Simulation summary

Zr2VRh3 in Immm by PBEsol => ΔH_f -0.60 eV atom⁻¹
Ag2InBi3 in Amm2, +1.5% biaxial strain in the (001) plane by PET-OMat-S (machine-learned potential) (remark: doubtful: it relaxed to a cell whose proportions differ from the given one's by over 8%) => energy relative to the unstrained structure 3.853 meV per atom, average in-plane stress (σ_xx + σ_yy)/2 (tensile > 0) 1.371 GPa
Li2PbGeSe4 in I-42m by PBEsol => bulk modulus K 40 GPa
Ca2RhO4 in I4/mmm by PBEsol (remark: doubtful: two programs disagree under PBEsol) => mean atomic volume 12.3 A^3/atom
In4GaN5 in I4/m, under uniaxial strain of +1.6% in the [100] direction by HSE06 => lattice parameter c 4.562 angstrom, crystal density 8.294 g/cm^3, mean NN distance 2.218 angstrom, shortest N nearest-neighbour distance 2.152 angstrom, maximum first-shell N–neighbour separation r_max 2.447 angstrom, average Poisson strain -0.463 %
Hf4MoWPb2 in P4/mmm, (100) in-plane biaxial strain of +3%, no out-of-plane cell relaxation by WC => electronic DOS in a window of about ±0.2 eV centered on the Fermi energy 0.559 states/eV per atom
Co5AgCu in I4mm by EAM (force field) => lowest zone-centre optic mode frequency (negative when imaginary) 73.23 1/cm
PtAu in Pm-3m by WC => mean atomic volume 16.2 A^3/atom
Ti2Mg5 in R-3m by EAM (force field) (remark: without LO-TO splitting) => top zone-centre optical mode 280 1/cm
LuSiNO2 in Imma, using the LuTiNO2 cell parameters by HSE06 => strong optical absorption onset E_onset at 10 μm⁻¹ 4.480 eV, R at 589 nm 15.62 %, real refractive index (589 nm) 2.307, extinction coefficient κ (λ = 589 nm) 0.000, real refractive index (193 nm) 2.847, extinction coefficient κ (λ = 193 nm) 0.964
ZrPtS4 in P-1 by HSE03+SOC => computed E_g 1.84 eV
Ti2Ag3 in I4/mmm by HSEsol => mean atomic volume 16.7 A^3/atom
Nb6GaBi in Pm-3 by AM05 (remark: doubtful: the average over energy may be far from the value at the Fermi level itself, and can even change the other way) => electronic DOS in a window of about ±0.2 eV centered on the Fermi energy 1.432 states/eV per atom
In2GaAlO6 in Cm, (010) in-plane biaxial strain of -0.5% by r2SCAN => unit-cell edge length a 12.25 angstrom, lattice parameter b 3.206 angstrom, lattice parameter c 5.918 angstrom, crystal density 6.074 g/cm^3, mean NN distance 1.908 angstrom, shortest O nearest-neighbour distance 1.764 angstrom
Hg2Ge2PAs3 in C2, (001) in-plane biaxial strain of -1% by r2SCAN => energy relative to the unstrained structure 2.041 meV per atom, average in-plane stress (σ_xx + σ_yy)/2 (tensile > 0) -1.272 GPa
Nb4Mo8IrRh3 in Cm, (001) in-plane biaxial strain of -1.5% by HSE06 => computed E_g 0.00 eV
Li2CdSiS3Te in Cm by PET-MAD-S 1.6 (machine-learned potential) => modulus of rigidity (Hill average) 18.56 GPa, Hill-averaged Young's modulus 48.24 GPa, Poisson's ratio (Voigt–Reuss–Hill average) 0.299, longitudinal wave velocity of the polycrystalline aggregate 4.325 km s⁻¹, isotropic aggregate V_S 2.315 km s⁻¹, Debye temperature Θ_D from the average sound velocity 272.0 K
Hf2Mn in I4/mmm by PBEsol+DMFT => computed E_g 0.00 eV
CaCu4P2 in P4_2/mnm by HSE06 (remark: doubtful: it includes the strain energy of another functional's geometry) => ΔH_f -0.51 eV atom⁻¹
Co8Fe4AlSi3 in Pm-3m, (001) in-plane biaxial strain of +3% by PBEsol => crystal density 7.561 g/cm^3, mean NN distance 2.415 angstrom, shortest Fe nearest-neighbour distance 2.396 angstrom, maximum first-shell Fe–neighbour separation r_max 2.454 angstrom, lattice strain perpendicular to the (001) planes -3.222 %
C8H6I4 in P-1 by PBE0 => computed E_g 4.02 eV
NbCoAl5 in P4/mmm by PBEsol => mean atomic volume 15.1 A^3/atom
Mg2AuAlTe4 in I-42m by vdW-DF-cx => mean atomic volume 32.0 A^3/atom
Hf3Zr3PtSb2 in P-62m, +2% biaxial strain in the (0001) plane by PET-OMat-S (machine-learned potential) => mean atomic volume 22.1 A^3/atom
PbAs in C2/m, under uniaxial strain of -3% in the [001] direction by revTPSS => electronic DOS in a window of about ±0.4 eV centered on the Fermi energy 0.226 states/eV per atom
Cr8Al in I4/mmm by PBEsol => mean atomic volume 11.4 A^3/atom
NbCu3Al in Cmcm by PBEsol => ΔH_f -0.08 eV atom⁻¹
C10H10Br2N2 in P-1 by rVV10 => unit-cell edge length a 6.141 angstrom, lattice parameter b 7.326 angstrom, lattice parameter c 7.433 angstrom, crystal density 1.901 g/cm^3, mean NN distance 1.201 angstrom, shortest C nearest-neighbour distance 1.087 angstrom [experiment: a = 4.897, b = 7.654, c = 7.971 Å (single crystal, 293 K, single-crystal X-ray diffraction, on the paper's own axes)]
Au6InSb in Pmm2, under uniaxial strain of -1.5% in the [100] direction by PBEsol => energy relative to the unstrained structure 0.598 meV per atom, longitudinal stress in uniaxial tension (+) or compression (−) -0.657 GPa
SnSiO3 in Cmcm by MGGAC => hole effective mass (harmonic mean over directions) 0.840 m0, median of the optical transition energies 1.104 eV
TaNb2Co2Al7 in Cm, uniaxially strained by +1.5% along [010], zero transverse strain by rMS-RPBEl => electronic DOS in a window of about ±0.4 eV centered on the Fermi energy 0.638 states/eV per atom
In2Ga3NSb4 in R3m by r2SCAN => electronic DOS in a window of about ±0.2 eV centered on the Fermi energy 0.180 states/eV per atom